Formula & Space group & System & Theory & Remark & Result & lab value \\
\hline
CdHg$_2$Te$_2$S & Cmc2$_1$ & point defect Cu$_{i}$ & r2SCAN+rVV10 & - & partial atomic volume of a single added Cu atom 16.5 Å3; M$_{tot}$(host cell + one Cu atom) − M$_{tot}$(host cell) 0.00 μ_B & - \\
LaRh5Si2 & Immm & - & r2SCAN meta-GGA & - & volume 16.1 Å³ per atom & - \\
Sr3Ga2N4 & Pnna & - & an estimate of Ce³⁺'s light (PBEsol ΔSCF and a learned potential's force constants, scaled to measurement) & - & est. Ce(III) 5d-to-4f transition energy in emission 2.36 eV & - \\
K4CaI6 & R-3c & - & r2SCAN+rVV10 & - & G-modulus 7 GPa; E 19 GPa & - \\
PdMn$_8$Sr$_8$Na$_7$H$_{48}$(01$\bar{1}$) & P1 & - & r2SCAN meta-GGA & may be polar & specific surface energy 0.39 J m⁻² & - \\
LaKTe$_2$(10$\bar{1}$4) & R$\bar{3}$m & - & r2SCAN+rVV10 & - & electron affinity (semilocal DFT) 3.07 eV; IE (semilocal DFT) 4.87 eV & - \\
Co$_2$Gd$_3$Ge$_7$ & Cmmm & - & r2SCAN meta-GGA & - & ρ 8.28 g/cm³; energy above the convex hull of competing phases 9 meV per atom; energy of cohesion 4.62 eV per atom; density of states at the Fermi energy 0.52 per eV per atom & - \\
GaSc$_3$O & Pm$\bar{3}$m & - & RPA on RPBE's orbitals, for r2SCAN's lowest face & - & surface energy γ (RPA) 1.33 J m⁻² & - \\
CdHg$_4$Dy$_3$ & R$\bar{3}$m & - & r2SCAN+rVV10 & - & ρ 12.34 g/cm³; energy above the convex hull of competing phases 17 meV per atom; density of states at the Fermi energy 0.43 per eV per atom & - \\
Nb$_2$SrO$_4$ & Pbcm & - & r2SCAN+rVV10 & - & heat of formation -2.94 eV per atom & - \\
ThGdTe$_6$ & Pm & - & r2SCAN+rVV10 & - & ρ 6.96 g/cm³; energy above the convex hull of competing phases 93 meV per atom; energy of cohesion 4.23 eV per atom; density of states at the Fermi energy 0.60 per eV per atom & - \\
FeSc$_3$C$_4$ & Immm & - & r2SCAN meta-GGA & - & volume 11.2 Å³ per atom & volume = 11.16 Å³/atom (293 K, diffraction) \\
Fe$_{13}$Ge$_2$ & P$\bar{1}$ & - & r2SCAN meta-GGA & - & energy cost of the most favourable interchange of two atoms of different species -0.16 eV & - \\
CoMo & R$\bar{3}$m & - & r2SCAN meta-GGA & - & G-modulus 91 GPa; E 241 GPa & - \\
ordered Hf$_{0.5}$Zr$_{0.5}$C & P4/nmm & - & r2SCAN meta-GGA & - & volume 12.8 Å³ per atom & - \\
CrGeTe$_3$ & R$\bar{3}$ & - & r2SCAN+rVV10 & - & ρ 5.95 g/cm³; energy above the convex hull of competing phases -44 meV per atom; energy of cohesion 3.37 eV per atom & density = 6.091 g/cm³ (trigonal, 293 K, calculated from X-ray cell) \\
Hg$_7$Mg$_8$PbO$_{16}$ & C2/m & - & B3LYP & - & theoretical band gap 1.24 eV & - \\
Al$_2$Sr$_2$O$_5$(310) & Ima2 & - & r2SCAN+rVV10 & may be polar & specific surface energy 2.08 J m⁻² & - \\
Sc$_5$S$_6$ & C2/m & - & r2SCAN+rVV10 & - & heat of formation -2.25 eV per atom & - \\
VZrGe(111) & P4/nmm & - & r2SCAN meta-GGA & - & work function Φ 4.31 eV & - \\
Pt$_5$ScGe & P4/mmm & - & r2SCAN meta-GGA & - & ρ 16.09 g/cm³; energy above the convex hull of competing phases -36 meV per atom; energy of cohesion 6.06 eV per atom; density of states at the Fermi energy 0.30 per eV per atom & - \\
GaMnGe & P4/nmm & - & r2SCAN meta-GGA & - & average formation energy E$_f$ for a vacancy set 0.92 eV & - \\
GeSiO4 & I-4 & (100) surface & r2SCAN meta-GGA & - & specific surface energy 1.20 J m⁻² & - \\
Al$_2$Cu$_2$Se$_3$S & C2 & - & r2SCAN meta-GGA & - & ε$_∞$ (r2SCAN) 6.71 & - \\
BiNi$_2$Nd$_5$ & I4/mcm & - & r2SCAN meta-GGA & 4f moments left out & largest site-resolved magnetic moment 0.07 μ_B; magnetic polarization J 0.02 T & - \\
Ni$_4$VGe & C2/m & - & r2SCAN meta-GGA & 72% if the elements aren't told apart & Wulff area fraction of the main facet family 32 % & - \\
monoclinic ZnSiO$_3$ pyroxene & - & - & G0W0 with spin-orbit coupling & - & theoretical band gap 6.62 eV & - \\
B2CS & R3m & interstitial H & the study of a defect (r2SCAN+rVV10, against HSE06's band edges) & - & E$_f$(defect) at E$_F$ = (E$_V$ + E$_C$)/2 for the most favorable chemical potentials 1.48 eV & - \\
Sn$_2$AgLi$_2$(001) & I4$_1$/amd & - & r2SCAN+rVV10 & - & work function Φ 4.13 eV & - \\
ZnMnGeO4 & Pnma & - & r2SCANh & - & volume 11.6 Å³ per atom & - \\
AlGa$_2$Fe$_6$(0001) & P$\bar{3}$m1 & - & r2SCAN meta-GGA & - & specific surface energy 1.56 J m⁻² & - \\
Tl2BeGeTe4 & I-42m & - & r2SCAN+rVV10 & - & volume 29.5 Å³ per atom & - \\